{"formula": "FeGa2Al", "sg": "P2/m", "xc": "r2SCAN", "formation energy [eV per atom]": -0.15}
{"formula": "Al₂WO₅", "sg": "P2₁/c, #14", "xc": "r2SCAN", "formation energy [eV per atom]": -2.81}
{"formula": "CdBeO₂", "sg": "P-42₁m, #113", "xc": "r2SCAN", "formation energy [eV per atom]": -2.03}
{"formula": "VMoCoAgZnSi", "sg": "P1, #1", "xc": "r2SCAN", "formation energy [eV per atom]": -0.23}
{"formula": "Gd₃TiO₆", "sg": "I-4m2, #119", "xc": "r²SCAN+U", "formation energy [eV per atom]": -3.51}
{"formula": "Hf3C2N", "sg": "P-3m1", "xc": "r2SCAN", "formation energy [eV per atom]": -1.42}
{"formula": "HgThMoSe6", "sg": "Pc", "xc": "r²SCAN+rVV10", "formation energy [eV per atom]": -0.88}
{"formula": "Al4Si3", "sg": "Pmma", "xc": "r2SCAN", "formation energy [eV per atom]": 0.07}
{"formula": "Al₂RhSe₅", "sg": "R-3m, #166", "xc": "r²SCAN+rVV10", "formation energy [eV per atom]": -0.64}
{"formula": "HfMo₃O₆", "sg": "R-3, #148", "xc": "r2SCAN", "formation energy [eV per atom]": -2.30}
{"formula": "C₃Sb₅As", "sg": "P-1, #2", "xc": "r²SCAN+rVV10", "formation energy [eV per atom]": 0.03}
{"formula": "TiGa₃Si₂", "sg": "P6/mmm, #191", "xc": "r2SCAN", "formation energy [eV per atom]": -0.02}
{"formula": "ordered Rb₃AsTe₀.₅Se₁.₅S₂", "sg": "P2₁/m, #11", "xc": "HSE06", "formation energy [eV per atom]": -0.91}
{"formula": "MnAl₂Sn", "sg": "P-1, #2", "xc": "r2SCAN", "formation energy [eV per atom]": -0.15}
{"formula": "VWN₃", "sg": "P3m1, #156", "xc": "r2SCAN", "formation energy [eV per atom]": -0.71}
{"formula": "SbAsSe3", "sg": "P31", "xc": "r²SCAN+rVV10", "formation energy [eV per atom]": -0.16}
{"formula": "TiNbMn₃Fe", "sg": "P6₃mc, #186", "xc": "r2SCAN", "formation energy [eV per atom]": -0.06}
{"formula": "BaOsO3", "sg": "Pm-3m", "xc": "r2SCAN", "formation energy [eV per atom]": -1.90}
{"formula": "FeAlSb", "sg": "Ima2, #46", "case": "no spin", "xc": "r²SCAN+rVV10", "formation energy [eV per atom]": 0.15}
{"formula": "BaMoO₃", "sg": "P6₃/mmc, #194", "xc": "r2SCAN", "formation energy [eV per atom]": -2.62, "measured": "BaMoO3 (cubic perovskite, Pm-3m): formation enthalpy = -1228 kJ/mol, or -2.546 eV/atom (powder, 298.15 K, oxygen bomb calorimetry)"}
{"formula": "SnTeS₄", "sg": "P2/c, #13", "xc": "r2SCAN", "formation energy [eV per atom]": -0.18}
{"formula": "BiRuF₇", "sg": "Pnnm, #58", "xc": "r²SCAN+rVV10", "formation energy [eV per atom]": -2.25}
{"formula": "In₂AlAsP₂", "sg": "P1, #1", "xc": "r²SCAN+rVV10", "formation energy [eV per atom]": -0.46}
{"formula": "ZnBeTe₂", "sg": "Cmmm, #65", "xc": "r²SCAN+rVV10", "formation energy [eV per atom]": -0.41}
{"formula": "FeCrTe₅", "sg": "P2₁/c, #14", "xc": "r²SCAN+rVV10", "formation energy [eV per atom]": -0.17}
{"formula": "AgFeS2", "sg": "Pna21", "xc": "r2SCAN", "formation energy [eV per atom]": -0.44}
{"formula": "AgHf₂Se₄", "sg": "Fd-3m, #227", "xc": "r²SCAN+rVV10", "formation energy [eV per atom]": -1.18}
{"formula": "Nb₃C", "sg": "C2/m, #12", "xc": "r2SCAN", "formation energy [eV per atom]": -0.34}
{"formula": "MoFeSi", "sg": "P-62m, #189", "xc": "r2SCAN", "formation energy [eV per atom]": -0.29}
{"formula": "GaTaO₂", "sg": "Cmcm, #63", "xc": "r2SCAN", "formation energy [eV per atom]": -2.16}
{"formula": "Ca₃RhBi₃", "sg": "Immm, #71", "xc": "r2SCAN", "formation energy [eV per atom]": -0.81}
{"formula": "LaBiSnS₅", "sg": "Pnnm, #58", "xc": "r²SCAN+rVV10", "formation energy [eV per atom]": -1.11}